DFT results

r2SCAN+SOC gives Ta substituting for Sc in Y2ScAg (P4/mmm) (1 in 8) a mean density of states in a window of roughly ±0.4 eV centred on E_F of 1.256 states/eV per atom. rVV10 predicts that a (0001)-oriented film of Co₂AlGe₂ (~9 Å thick, indexed on the ordered crystal's axes, outermost Ge replaced by Si) has a work function Φ of 5.00 eV. DFT (PBEsol) predicts that Ca2ZrSnS6 (P21/c) (remark: doubtful) has a relative permittivity ε_r (electronic contribution, averaged over directions) of 10.04 and an isotropically averaged refractive index n(λ → ∞) of 3.169. r2SCAN+rVV10 gives Co₆Mg₃Al₂Si (Immm, no. 71) an enthalpy of formation of -0.15 eV atom⁻¹. HISS+SOC gives a (100)-oriented film of Pb₂SnS₃ (~8 Å slab cut parallel to {110} of the cubic parent structure, with Hg occupying the outermost Pb sites) a CBM depth below vacuum of 4.54 eV. r2SCAN meta-GGA gives Se_{P} in MoPAs (C2/m, no. 12) (1 of 12 replaced) a unit cell dimension a of 8.823 Å, a b of 3.274 Å, a lattice parameter c of 7.633 Å, a mean dopant–neighbour distance over the 6 closest atoms of 2.623 Å and a volume change per atom of 0.930 %. rVV10 gives a neutral Se vacancy in Fe2SSe (P4mm) (32-atom cell) (remark: doubtful) a mean outward displacement of first-shell atoms from the defect site of -0.041 Å and a maximum host-atom displacement of 0.113 Å. r2SCAN meta-GGA predicts that Ag2CdSiSe3Te (Cm) has a unit cell dimension a of 8.502 Å, a b of 8.331 Å and a lattice parameter c of 7.382 Å. optB88-vdW gives a neutral Pd vacancy in BaPd4SnP2 (P4/mmm) (32-atom cell) a mean density of states in a window of roughly ±0.4 eV centred on E_F of 0.555 states/eV per atom. r2SCAN meta-GGA predicts that a (100)-oriented surface of SiS₂ (Pna2₁, no. 33) (d_slab = 11.7 Å) has a surface energy σ of 0.71 J/m². HSE06 hybrid DFT predicts that a (100)-oriented surface of Ta₅Co (C2/m, no. 12) (d_slab = 14.4 Å) has a work function Φ of 4.03 eV. PET-MAD-S 1.6+D3(BJ) (machine-learned potential) gives Cd₂SnBr₆ (C2/m, no. 12) (remark: without LO-TO splitting) an ω_max(Γ) of 161 cm⁻¹. DFT-LDA gives the (001) surface of YNiAu (P21/c) (6.8 Å film) (remark: doubtful: it includes the strain energy of another functional's geometry) a surface energy σ of 1.94 J/m². HSE06 hybrid DFT predicts that a (110)-oriented surface of AuCu₄ (I4/m, no. 87) (d_slab = 8.3 Å) (remark: doubtful) has a mean density of states in a window of roughly ±0.2 eV centred on E_F of 0.268 states/eV per atom. SOGGA gives a neutral Zn vacancy (site 2 of 6) in CdZn3O4 (Pm) (32-atom cell, from the pure elements) (remark: doubtful: it includes the strain energy of another functional's geometry) a formation enthalpy of 5.27 eV. DFT (PBEsol) gives Mn₃FeAu₈Zn₄ (Pm3̄m, no. 221) an enthalpy of formation of -0.08 eV atom⁻¹. DFT (PBEsol) gives FeGa (R3̄m, no. 166) a unit cell dimension a of 12.24 Å and a lattice parameter c of 7.569 Å. As measured, FeGa (R-3m) has a = 12.437, c = 7.764 Å (powder diffraction refinement). HSE06 hybrid DFT gives a (110)-oriented surface of Sc₂PdAu (P4/mmm, no. 123) (d_slab = 9.4 Å) a calculated energy gap of 0.00 eV. DFT (PBEsol) predicts that Pd₅Ag₂Te (I4mm, no. 107) has a mean density of states in a window of roughly ±0.4 eV centred on E_F of 0.482 states/eV per atom. r2SCAN meta-GGA gives a (010)-oriented surface of SrScCuTe₃ (P2₁/m, no. 11) (d_slab = 10.5 Å) a calculated direct band gap of 0.810 eV. DFT-LDA predicts that Ru9Zn7Sb8 (Fm-3m) has a mean density of states in a window of roughly ±0.4 eV centred on E_F of 0.642 states/eV per atom. r2SCAN+D3(BJ) gives Nb substituting for Hf in Hf2TiGeO8 (P2/m) (1 in 4) a substitution energy E_sub of 2.91 eV. r2SCAN+rVV10 gives Cr_{Mn} in beta-Mn₃Al₉Si (1 of 6 replaced) (remark: doubtful: the moment doesn't fit the electron count, so bands are partly filled on this k-mesh) a total magnetization of the cell of 9.589 μ_B and a maximum atom-resolved spin moment of 2.013 μ_B. HSE06 hybrid DFT predicts that Pd2Au7 (P-31m) has a mean density of states in a window of roughly ±0.4 eV centred on E_F of 0.262 states/eV per atom.